Calculated properties

body-centered cubic silver; DFT-r2SCAN; volume 17.5 Å³/atom; vs expt.: Ag (Fm-3m): volume = 17.06 Å³/atom (diffraction)
tetragonal InGaN<sub>2</sub> in P-4m2, under biaxial strain of -1% in the (001) plane; GFN1-xTB (tight binding); lowest optical phonon at the zone centre (negative if imaginary) 102.8 cm⁻¹
orthorhombic In<sub>2</sub>TeS in Ima2, P = 1 GPa; DFT-PBE; calculated band gap 0.00 eV
trigonal TiZrS<sub>4</sub> in P3m1, -1.5% strain applied along the [11-20] axis; PBE+D3(BJ); energy relative to the unstrained cell 2.080 meV/atom; uniaxial stress, positive in tension -2.075 GPa
Cd4Zn4Te7Se in P3m1; PET-OMat-S (machine-learned potential); elastic constant C44 14.86 GPa
MnFeCoSi in F-43m; DFT (LDA); density of states within about 0.2 eV of the Fermi level 1.028 states/eV per atom; mean Fermi velocity 1.527 10⁵ m/s; spin polarisation near the Fermi level 35.73 %; largest spin moment on one atom 2.222 μB; vs expt.: ordered moment = 2.22 μB (polycrystal, for Mn, 295 K, XMCD sum rules)
orthorhombic Sr<sub>2</sub>PdO<sub>3</sub> in Immm; DFT-PBEsol; volume 14.8 Å³/atom; vs expt.: volume = 15.05 Å³/atom (diffraction)
zinc-blende GaSb in F-43m, +2.4% biaxial strain in the (110) plane; PBE+D4; calculated band gap 0.00 eV; vs expt.: unstrained GaSb (zincblende, F-43m): band gap = 0.75 eV (300 K)